Computed values

monoclinic ZnMoO4, substitutional P on the O site (P_O) (3-fold site), 1 out of 32
functional: hybrid DFT (HSE06)
remark: doubtful
computed largest energy gap near the Fermi level: 1.632 eV
experiment: ZnMoO4 (P2/c): optical gap = 3.17 eV (at an unstated temperature, by optical absorption, on a powder of microcrystals)

Cu2MnSiS4 [I-42m], neutral Si vacancy (V_Si), 32-atom supercell
functional: DFT-PBEsol
total spin magnetic moment of the cell: 16 Bohr magnetons
maximum site-projected spin moment: 4.003 Bohr magnetons

CdZn4Se2Te3 [Cm], (010) face, 8.5 Å thick film
functional: HISS
ionization energy: 6.3 eV

Mg2YPd4Al [R-3m], (11-20) face, 4.5 Å thick film
functional: DFT-PBEsol
surface energy γ: 1.2 J/m^2

Sr2NH [R-3m], neutral Cu interstitial defect (Cu_i), 28-atom supercell
functional: hybrid DFT (HSE06)
largest displacement magnitude among host-lattice atoms: 1.528 Å

Ba2CaAl2As4 [P-1], substitutional Ge on the Al site (Ge_Al), 1 out of 8
functional: DFT (r2SCAN)
lattice parameter a: 4.198 Å
unit-cell edge length b: 7.776 Å
lattice parameter c: 8.246 Å
average nearest-neighbor distance at the 4-coordinate dopant site: 2.574 Å
ΔV_atom/V_atom: 0.422 %

RuCuZn2 [P4/mmm], neutral Zn vacancy (V_Zn), 32-atom supercell
functional: rMS-RPBEl
electronic density of states near the Fermi level (within about 0.4 eV): 0.450 states/eV per atom

RhSn [P63/mmc], (11-20) face, 7.8 Å thick film
functional: r2SCAN+SOC
electronic density of states near the Fermi level (within about 0.2 eV): 0.369 states/eV per atom

Sn2Si3 [I-4m2], neutral Sn on the Si site (Sn_Si) (site 1 of 3), silicon-rich, 30 atoms/cell
functional: SOGGA11
remark: doubtful: it includes the strain energy of another functional's geometry
E_f: -0.4 eV

rock salt NpP, substitutional Se on the P site (Se_P), x_Se = 12.5%
functional: hybrid DFT (HSE06)
total spin magnetic moment of the cell: 29.09 Bohr magnetons
maximum site-projected spin moment: 3.212 Bohr magnetons

In2MnZr2S6 [C2/m], (010) face, 5.4 Å thick film
functional: HISS
remark: not the ground state
computed E_gap: 1.0 eV

Nb4Co5Sb5 [I-4], neutral Sb on the Co site (Sb_Co) (7-fold site), 28-atom supercell
functional: DFT (r2SCAN)
average outward relaxation of the first-neighbor shell around the defect: -0.041 Å
largest displacement magnitude among host-lattice atoms: 0.262 Å

β-TeI [C2/m], freestanding sheet, 2 monolayers
functional: HISS
conduction band minimum below the vacuum level: 4.8 eV

La5Ir2 [C2/c]
functional: DFT-PBEsol
V/N: 29 Å³ per atom

Au5Ag [P4/mmm]
functional: vdW-DF-cx
electronic density of states near the Fermi level (within about 0.4 eV): 0.290 states/eV per atom

CsCl-type PuSe, neutral Se vacancy (V_Se), 32-atom supercell
functional: DFT (r2SCAN)
electronic density of states near the Fermi level (within about 0.4 eV): 0.849 states/eV per atom
spin polarization near EF: 96.62 %
total spin magnetic moment of the cell: 98 Bohr magnetons
maximum site-projected spin moment: 5.446 Bohr magnetons

Ti5Se4 [I4/m]
functional: PBEsol+DMFT
long-time d-shell moment in the paramagnet (maximum over sites): 0.233 Bohr magnetons
largest equal-time local magnetic moment of any d shell: 1.650 Bohr magnetons

CaRhSn2 [Cmcm], (001) face, 3.7 Å thick film
functional: r2SCAN+SOC
electronic density of states near the Fermi level (within about 0.2 eV): 1.043 states/eV per atom

TiNbMoZn [P4mm]
functional: PBEsol+DMFT
computed E_gap: 0.0 eV

NaHS [R3m], (11-20) face, 15.5 Å thick film
functional: hybrid DFT (HSE06)
film thickness measured between the outermost atomic centers: 14.59 Å
minimum interatomic distance: 1.345 Å

HfPt2 [I4/mmm]
functional: optB88-vdW
remark: doubtful: it includes the strain energy of another functional's geometry
E_form: -1.1 eV/atom

Sc2PdZn5 [P21/m]
functional: hybrid DFT (HSE06)
electronic density of states near the Fermi level (within about 0.4 eV): 0.355 states/eV per atom

Pd2NiAu [R-3m], (11-20) surface, 8.3 Å film
functional: HSE12s
electronic density of states near the Fermi level (within about 0.2 eV): 0.249 states/eV per atom
spin polarization near EF: -23.69 %
maximum site-projected spin moment: 1.642 Bohr magnetons

MgNi2As [Cmcm], (010) surface, 4.8 Å film
functional: PBEsol+DMFT
long-time d-shell moment in the paramagnet (maximum over sites): 0.051 Bohr magnetons
largest equal-time local magnetic moment of any d shell: 0.923 Bohr magnetons
quasiparticle mass enhancement: 1.202

Sc2RuCo [P4/mmm]
functional: hybrid DFT (HSE06)
remark: doubtful: it includes the strain energy of another functional's geometry
E_form: -0.5 eV/atom

YMnGe [P4/nmm]
functional: DFT-PBEsol
V/N: 18 Å³ per atom
experiment: YMnGe (Pnma): volume = 19.69 Å³/atom (diffraction)

IrNi5 [P-62m], (10-10) face, 11.3 Å thick film
functional: HSE03
magnetic moment: 0.9 μB/atom

Cs2ScCoBr6 [P-3m1], (10-10) surface, 6.6 Å film
functional: DFT-PBEsol
surface energy γ: 0.1 J/m^2

Cu3AuIn5Sn3 [Cm]
functional: DFT-PBEsol
V/N: 22 Å³ per atom

ZnTe, substitutional Sn on the Zn site (Sn_Zn), 1 out of 16
functional: DFT (r2SCAN)
remark: doubtful
substitution energy E_sub: 1.9 eV

LiAgMoO4 [I-4]
functional: hybrid DFT (HSE06)
computed E_gap: 4.4 eV

Au2GaTe3 [Cc], (010) surface, 6.6 Å film
functional: r2SCAN+SOC
work function Φ: 5.2 eV